Computed values

DD-r²SCANH gives Ba₂MgSeO₆ (Fm3̄m, No. 225) ((001) biaxial strain, ε = +2.4%) a theoretical energy gap of 3.23 eV.
As measured, Ti3Cu4 (I4/mmm) has a volume of 13.86 Å³/atom (diffraction). MACE-MPA-0 (machine-learned potential) predicts that Ti₃Cu₄ (I4/mmm, No. 139) has an average volume per atom of 14.0 Å^3/atom.
HSE06+D3 predicts that C₄H₈N₂O₂Se (P1̄, No. 2) (-3% uniaxial strain parallel to [010]) (remark: doubtful: the differences between the cells may be largely numerical noise or rounding) has an electron band mass of 3.10 m_0.
hybrid DFT (HSE06) gives Sn7S5SeTe (R3m) a theoretical smallest valence-to-conduction band gap at the same k-point of 0.378 eV.
HISS predicts that Ti₃Sn (Pm3̄m, No. 221) has a mean density of states in a window of roughly ±0.2 eV centred on EF of 0.811 states/eV per atom.
EAM (force field) predicts that ZrTaCoNi₃ (Cm, No. 8) (ordering with Cm symmetry, 42% of pairs unlike) has a Voigt–Reuss–Hill shear modulus of 67.54 GPa, an E_Hill of 177.8 GPa, a highest Γ-point phonon frequency of the simulation cell of 397.9 cm^-1, a configurational energy (R3m ordering taken as zero) of -0.115 meV/atom, a polycrystalline Poisson's ratio ν (Hill average) of 0.317 and an aggregate compressional wave velocity VP of 4.853 km/s.
vdW-DF-cx gives AlGaS2Se (Cmc21) (+1.6% biaxial strain in the (010) plane) a harmonic average of the effective mass of holes over crystal directions of 0.791 m_0.
rev-vdW-DF2 gives Hf₄PbSe₈Te₂ (P3m1, No. 156) an average volume per atom of 26.6 Å^3/atom.
DFT-LDA predicts that Ge2Bi2Te5 (P1) (remark: doubtful: the gap is so narrow that the bands may be crossed or inverted) has a theoretical energy gap of 0.12 eV.
rSCAN gives TaNb₃N₄ (P2₁/m, No. 11) a mean density of states in a window of roughly ±0.4 eV centred on EF of 0.315 states/eV per atom.
As measured, Cs2TaCl6 (Fm-3m) has a volume of 30.10 Å³/atom (200 K, diffraction). DFT-LDA predicts that Cs₂TaCl₆ (P3̄m1, No. 164) has an average volume per atom of 26.2 Å^3/atom.
vdW-DF gives C14H14PtO16 (P-1) a theoretical energy gap of 1.59 eV.